crystal & symmetry & functional & remark & ω$_{max}$(Γ) [1/cm] & experimental value \\
\hline
1T-tantalum disulfide & P$\bar{3}$m1, trigonal & r²SCAN+D3(BJ) & without LO-TO splitting & 382 & TaS2 (2H, P63/mmc): highest zone-centre phonon = 400 cm⁻¹ (Raman spectroscopy) \\
BeHgS2 & P-4m2 & vdW-DF3-opt2 & without LO-TO splitting & 528 & - \\